Na3AlF6 (R-3)
functional: r2SCAN
volume: 11.8 Å³/atom
observed: Na3AlF6 (P21/c): volume 11.72 Å³/atom (diffraction)

Bi2O2ICl (Pmma)
functional: r2SCAN+rVV10
bulk modulus: 31 GPa

monoclinic LaGa3O6 (C2/c)
functional: QSGW with the vertex
band gap by QSGW with the vertex: 6.42 eV
least direct gap by QSGW with the vertex: 6.55 eV

orthorhombic RaNiO(O2) (Cmc21)
functional: r2SCAN+U
shear modulus: 17 GPa
Young's modulus: 48 GPa

monoclinic TiWO4(010) surface (P21/c)
functional: r2SCAN+rVV10
surface energy: 1.52 J/m2

rhombohedral La4ON2 (R-3m)
functional: r2SCAN, from the optical spectrum
plasma energy of the free electrons: 3.29 eV

rhombohedral LiTaO2 (R-3m)
functional: r2SCAN+rVV10, for the best-conducting or the mean polarisation
energy of the lowest plasmon for the best-conducting or the mean polarisation: 3.73 eV

monoclinic W2TeSeS2 (Cm)
functional: r2SCAN+rVV10
volume: 20.8 Å³/atom

cubic Be3CoS4 (P-43m)
functional: r2SCAN
largest atomic moment: 2.28 μB
magnetisation: 0.00 T
lead of parallel spins over the best other order: -29 meV per magnetic atom

La4BiTe3 (Pm-3m)
functional: r2SCAN
width of the hyperbolic range of photon energy: 0.00 eV
chroma C*: 3
lightness L*: 55
redness a*: 2
yellowness b*: -2
least plasma energy over polarisations: 4.12 eV

AgBiS2 (R-3m)
functional: HSE06
computed least direct gap: 1.85 eV

Pd9Zn10 (Immm), (001) surface
functional: r2SCAN
work function: 3.34 eV

Fe8Sn (R-3)
functional: PBEsol
phonon-limited resistivity at 300 K along the best direction: 14.20 μΩ cm
mean spin polarisation of a current that phonons alone scatter: 84 %
size of the mean spin polarisation of a current that phonons alone scatter: 84 %
largest spin polarisation along any direction of a current that phonons alone scatter: 85 %

HfZrPt2Ge2 (P-4m2), (001) surface
functional: r2SCAN
remark: may be polar
surface energy: 2.05 J/m2

monoclinic Li6Ni3In5GaO15 (C2/c)
functional: r2SCAN
bulk modulus: 136 GPa

hexagonal DyTa3S6 (P6322)
functional: r2SCAN
bulk modulus: 97 GPa

rhombohedral ScHf2ZrC4 (R-3m)
functional: r2SCAN
formation energy: -0.89 eV/atom

Cu3BSe4 (I-42m)
functional: HSE06
density: 5.73 g/cm³

Rb3Bi2SbF12 (Pna21)
functional: r2SCAN
volume: 16.9 Å³/atom

LuHfInN (P63mc)
functional: r2SCAN
phonon-limited resistivity at 300 K: 15.2 μΩ cm

monoclinic Ba2U3O11 (Cm)
functional: r2SCAN+U
bulk modulus: 75 GPa

Sc4AsSe3 (P63/mmc)
functional: r2SCAN
bulk modulus: 87 GPa

hexagonal WMoS4 (P-6m2)
functional: r2SCAN+rVV10
net magnetic moment: 0.00 μB/atom

tetragonal Ta2PtSe2 (I4/mmm)
functional: r2SCAN+rVV10
formation energy: -0.56 eV/atom

monoclinic PSe (P21/c)
functional: r2SCAN+rVV10
volume: 26.4 Å³/atom

monoclinic HfSnO4 (P2/c), temperature: 300
functional: Boltzmann equation in the hybrid HSE06
mean lattice thermal conductivity at 300 K by the Boltzmann equation in HSE06: 16.53 W/(m K)
lattice thermal conductivity in HSE06 at 300 K in the worst direction: 13.5 W/(m K)
ratio of the best direction's lattice thermal conductivity to the worst's at 300 K by the Boltzmann equation in HSE06: 1.39
mean width of the phonons, as a share of their frequency, at 300 K by the Boltzmann equation in HSE06: 1.07 %
share of the lattice thermal conductivity that is tunnelling between modes at 300 K by the Boltzmann equation in HSE06: 1.86 %

Sc3MgAl12 (Im-3m)
functional: r2SCAN
formation energy: -0.34 eV/atom

tetragonal CuMgAuGeTe4 (I-4)
functional: HSE06+D3
computed least direct gap: 0.90 eV
density: 6.38 g/cm³
energy above competing phases: 67 meV/atom

hexagonal tungsten disulphide (WS2) (P63/mmc), carriers: holes
functional: PBEsol, with HSE06's band energies
hole mobility from full matrix elements, along the best axis: 1500 cm²/(V s)
hole mobility in the basal plane: 1500 cm²/(V s)
hole mobility along c, where the crystal is tetragonal, trigonal or hexagonal: 640 cm²/(V s)
weighted hole mobility, the mobility times the density-of-states mass to the power 3/2: 480 cm²/(V s)
momentum relaxation time of holes: 370 fs
size of the Seebeck coefficient with 10¹⁸ holes per cm³, by that model: 360 μV/K

ZnBe2Se3 (Cc)
functional: a fit to the RPA's screening (on r2SCAN's bands)
inverse range of the screening: 1.26 Å⁻¹

orthorhombic MgAlSiP3 (C2221), temperature: 300
functional: Boltzmann equation in r2SCAN
mean lattice thermal conductivity in r2SCAN at 300 K: 33.4 W/(m K)
lattice thermal conductivity in its worst direction at 300 K by the Boltzmann equation in r2SCAN: 28.62 W/(m K)
ratio of the best direction's lattice thermal conductivity to the worst's at 300 K by the Boltzmann equation in r2SCAN: 1.32
mean width of the phonons, as a share of their frequency, at 300 K by the Boltzmann equation in r2SCAN: 0.44 %
share of the lattice thermal conductivity that is tunnelling between modes at 300 K by the Boltzmann equation in r2SCAN: 0.65 %

ilmenite-type MgMnO3, temperature: 300
functional: Boltzmann equation in PET-OMat, on a structure that the potential relaxed and DFT didn't
remark: without scattering by spins
mean lattice thermal conductivity at 300 K by the Boltzmann equation in a learned potential: 17.89 W/(m K)
lattice thermal conductivity in its best direction at 300 K by the Boltzmann equation in a learned potential: 19.65 W/(m K)
lattice thermal conductivity in its worst direction at 300 K by the Boltzmann equation in a learned potential: 14.37 W/(m K)
ratio of the best direction's lattice thermal conductivity to the worst's at 300 K by the Boltzmann equation in a learned potential: 1.37
mean lattice thermal conductivity with one isotope of each element at 300 K by the Boltzmann equation in a learned potential: 18.12 W/(m K)
lattice thermal conductivity along a at 300 K by the Boltzmann equation in a learned potential: 19.65 W/(m K)